PBEsol run on CoNiO2 (R-3m, #166), -2.4% biaxial strain parallel to (0001) finished: cell volume per atom = 8.7 Å³/atom
WC run on rock salt lanthanum monotelluride (Fm-3m, #225) finished: cell volume per atom = 32.7 Å³/atom; vs measured: volume 33.11 Å³/atom (diffraction)
PBEsol run on Ga2Al3As3Sb2 (R3m, #160), +2% biaxial strain parallel to (11-20) finished: cell volume per atom = 26.0 Å³/atom
PBE run on hcp ruthenium metal, -1.5% biaxial strain parallel to (10-10) finished: cell volume per atom = 13.5 Å³/atom; vs measured: unstrained Ru (P63/mmc): volume 13.57 Å³/atom (diffraction)
PET-MAD-S 1.6+D3(BJ) (machine-learned potential) run on In3GaTeSe3 (Pm, #6) finished: cell volume per atom = 29.4 Å³/atom
PET-MAD-S 1.6 (machine-learned potential) run on W2Al2BC (Amm2, #38) finished: cell volume per atom = 11.3 Å³/atom
PBE run on SiSn (P63mc, #186) finished: cell volume per atom = 27.9 Å³/atom
PBE run on VHI (P63/mmc), at 4 GPa finished: cell volume per atom = 21.7 Å³/atom
SevenNet-l3i5 (machine-learned potential) run on Hf2SnSiO8 (I-4m2, #119), +2% biaxial strain parallel to (100) finished: cell volume per atom = 12.5 Å³/atom
PBEsol run on WVSn2S8 (C2/m, #12), +0.75% [010] uniaxial strain finished: cell volume per atom = 21.8 Å³/atom
rigid-ion Morse (force field) run on SnSiO4 (Cmmm, #65), +1.5% biaxial strain parallel to (001) finished: cell volume per atom = 10.3 Å³/atom
GFN1-xTB (tight binding) run on Al5P2As3 (R3m, #160), +0.5% biaxial strain parallel to (0001) finished: cell volume per atom = 21.6 Å³/atom